{"compound": "pentasilver orthoperiodate (Ag5IO6)", "space_group": "R-3c, rhombohedral", "method": "r2SCANh", "unit-cell parameter a [angstrom]": 5.901, "cell parameter along the c axis [angstrom]": 32.416, "expt.": "a = 5.937, c = 32.147 Å (diffraction)"}
{"compound": "yellow-phase caesium tin iodide", "method": "HSEsol", "unit-cell parameter a [angstrom]": 10.429, "lattice parameter b [angstrom]": 4.693, "cell parameter along the c axis [angstrom]": 17.588, "expt.": "a = 10.35, b = 4.763, c = 17.684 Å (300 K, X-ray diffraction, on the paper's own axes)"}
{"compound": "Al3F14Na5", "space_group": "P4/mnc, tetragonal", "method": "r2SCAN+D3", "unit-cell parameter a [angstrom]": 6.915, "cell parameter along the c axis [angstrom]": 10.314, "expt.": "a = 7, c = 10.39 Å (chiolite, powder, 298 K, X-ray diffraction)"}
{"compound": "ferroelectric lithium metatantalate", "space_group": "R3c, rhombohedral", "method": "revPBE+D3", "unit-cell parameter a [angstrom]": 5.136, "cell parameter along the c axis [angstrom]": 13.819, "expt.": "a = 5.154, c = 13.781 Å (single crystal, 298 K, congruent composition)"}
{"compound": "cubic vanadium(III) nitride", "method": "r2SCAN-L", "unit-cell parameter a [angstrom]": 4.145, "expt.": "a = 4.14 Å (cF8)"}
{"compound": "Ag8Se6Sn", "space_group": "Pmn21, orthorhombic", "method": "HSE06+D3", "remark": "it relaxed far from the starting structure", "unit-cell parameter a [angstrom]": 7.855, "lattice parameter b [angstrom]": 7.695, "cell parameter along the c axis [angstrom]": 10.864, "expt.": "a = 11.07 Å (β', 298 K, on the paper's own axes)"}
{"compound": "AuLa", "space_group": "Pnma, orthorhombic", "method": "HSE06+D3", "unit-cell parameter a [angstrom]": 7.480, "lattice parameter b [angstrom]": 4.832, "cell parameter along the c axis [angstrom]": 5.775, "expt.": "a = 7.605 Å (single crystal, 295 K, single-crystal X-ray diffraction, on the paper's own axes)"}
{"compound": "D024 Pd3Zr", "space_group": "P63/mmc, hexagonal", "method": "revPBE", "unit-cell parameter a [angstrom]": 5.716, "cell parameter along the c axis [angstrom]": 9.396, "expt.": "a = 5.612, c = 9.235 Å"}
{"compound": "NdIr2", "space_group": "Fd-3m", "method": "HSE06+D3", "unit-cell parameter a [angstrom]": 7.521, "expt.": "a = 7.605 Å (C15 Cu2Mg type)"}
{"compound": "dipotassium monosulfide (K2S)", "space_group": "Fm-3m, cubic", "method": "HSE06", "unit-cell parameter a [angstrom]": 7.417, "expt.": "a = 7.406 Å (anti-fluorite, 298 K)"}
{"compound": "Yb", "space_group": "Fm-3m", "method": "vdW-DF2", "unit-cell parameter a [angstrom]": 5.273, "expt.": "a = 5.46 Å (fcc, 298 K)"}
{"compound": "OS6Sn2Sr2Zn", "space_group": "P-421m, tetragonal", "method": "AM05", "unit-cell parameter a [angstrom]": 9.675, "cell parameter along the c axis [angstrom]": 6.323, "expt.": "a = 9.664, c = 6.33 Å (tetragonal)"}
{"compound": "barium boride (BaB6)", "space_group": "Pm-3m, cubic", "method": "MS2", "unit-cell parameter a [angstrom]": 4.245, "expt.": "a = 4.268 Å (cubic hexaboride)"}
{"compound": "CuSe3Br", "space_group": "Pmna", "method": "HSE06", "unit-cell parameter a [angstrom]": 14.354, "lattice parameter b [angstrom]": 4.941, "cell parameter along the c axis [angstrom]": 7.602, "expt.": "a = 14.363, b = 4.488, c = 7.696 Å (diffraction, on the paper's own axes)"}
{"compound": "B11 ZrAg", "space_group": "P4/nmm", "method": "HSE06", "unit-cell parameter a [angstrom]": 3.465, "cell parameter along the c axis [angstrom]": 6.677, "expt.": "a = 3.471, c = 6.603 Å (B11)"}
{"compound": "C2LuNi", "space_group": "Amm2, orthorhombic", "method": "r2SCAN0", "unit-cell parameter a [angstrom]": 3.463, "lattice parameter b [angstrom]": 4.423, "cell parameter along the c axis [angstrom]": 5.935, "expt.": "a = 3.451, b = 4.479, c = 5.986 Å (single crystal, 298 K, single-crystal XRD, on the paper's own axes)"}
{"compound": "uranium tetraboride (UB4)", "space_group": "P4/mbm, tetragonal", "method": "HSEsol", "unit-cell parameter a [angstrom]": 7.042, "cell parameter along the c axis [angstrom]": 3.972, "expt.": "a = 7.07, c = 3.97 Å (tetragonal)"}
{"compound": "covellite CuS", "space_group": "P63/mmc", "method": "BLYP", "unit-cell parameter a [angstrom]": 3.886, "cell parameter along the c axis [angstrom]": 16.974, "expt.": "a = 3.794, c = 16.341 Å (covellite, single crystal, single-crystal XRD)"}
{"compound": "phenakite (beryllium orthosilicate)", "method": "B3LYP", "unit-cell parameter a [angstrom]": 12.512, "cell parameter along the c axis [angstrom]": 8.281, "expt.": "a = 12.45, c = 8.23 Å (phenakite)"}
{"compound": "B4Cr3", "space_group": "Immm, orthorhombic", "method": "vdW-DF-cx", "unit-cell parameter a [angstrom]": 2.931, "lattice parameter b [angstrom]": 2.897, "cell parameter along the c axis [angstrom]": 12.975, "expt.": "a = 2.949, b = 2.992 Å (powder, X-ray diffraction, on the paper's own axes)"}
{"compound": "AlC3Nb4", "space_group": "P63/mmc, hexagonal", "method": "rVV10", "unit-cell parameter a [angstrom]": 3.168, "cell parameter along the c axis [angstrom]": 24.412, "expt.": "a = 3.12, c = 24.12 Å (MAX phase)"}
{"compound": "Li3Al2", "space_group": "R-3m", "method": "optB88-vdW", "unit-cell parameter a [angstrom]": 4.459, "cell parameter along the c axis [angstrom]": 14.043, "expt.": "a = 4.508, c = 14.259 Å"}
{"compound": "AlAu2Hf", "space_group": "Fm-3m, cubic", "method": "optB86b-vdW", "unit-cell parameter a [angstrom]": 6.573, "expt.": "a = 6.55 Å (Cu2AlMn type, from two-phase alloy of this nominal composition, X-ray powder diffraction)"}
{"compound": "manganese distannide (MnSn2)", "space_group": "I4/mcm, tetragonal", "method": "BEEF-vdW", "unit-cell parameter a [angstrom]": 6.760, "cell parameter along the c axis [angstrom]": 5.551, "expt.": "a = 6.659 Å (CuAl2 (C16) type, X-ray diffraction)"}
{"compound": "calciotantite (CaO11Ta4)", "method": "RPBE", "unit-cell parameter a [angstrom]": 6.325, "cell parameter along the c axis [angstrom]": 12.416, "expt.": "a = 6.23, c = 12.22 Å (calciotantite)"}
{"compound": "CsGdHgSe3", "space_group": "Cmcm, orthorhombic", "method": "revPBE+D3", "unit-cell parameter a [angstrom]": 4.233, "lattice parameter b [angstrom]": 15.918, "cell parameter along the c axis [angstrom]": 11.021, "expt.": "a = 4.238, b = 15.73, c = 11.011 Å (153 K, diffraction, on the paper's own axes)"}
{"compound": "RTP (RTP)", "method": "PBE+D3", "unit-cell parameter a [angstrom]": 13.021, "lattice parameter b [angstrom]": 6.542, "cell parameter along the c axis [angstrom]": 10.580, "expt.": "a = 12.995, b = 6.518, c = 10.582 Å (diffraction, on the paper's own axes)"}
{"compound": "Ru3Sn7", "space_group": "Im-3m, cubic", "method": "vdW-DF3-opt2", "unit-cell parameter a [angstrom]": 9.413, "expt.": "a = 9.351 Å (Ir3Sn7 type (D8f))"}
{"compound": "B2 caesium bromide", "method": "LAK", "unit-cell parameter a [angstrom]": 4.321, "expt.": "a = 4.29 Å (CsCl type)"}
{"compound": "dipotassium dimolybdate (K2Mo2O7)", "space_group": "P-1, triclinic", "method": "LDA", "unit-cell parameter a [angstrom]": 6.801, "lattice parameter b [angstrom]": 7.075, "cell parameter along the c axis [angstrom]": 7.342, "α [°]": 83.18, "interaxial angle β [°]": 66.51, "γ [°]": 84.23}
{"compound": "hexagonal vanadium disilicide", "method": "BLYP", "unit-cell parameter a [angstrom]": 4.656, "cell parameter along the c axis [angstrom]": 6.427, "expt.": "a = 4.571, c = 6.372 Å"}
{"compound": "O5S2Sm2Ti2", "space_group": "I4/mmm, tetragonal", "method": "vdW-DF2", "unit-cell parameter a [angstrom]": 3.885, "cell parameter along the c axis [angstrom]": 23.908, "expt.": "a = 3.819, c = 22.964 Å (diffraction)"}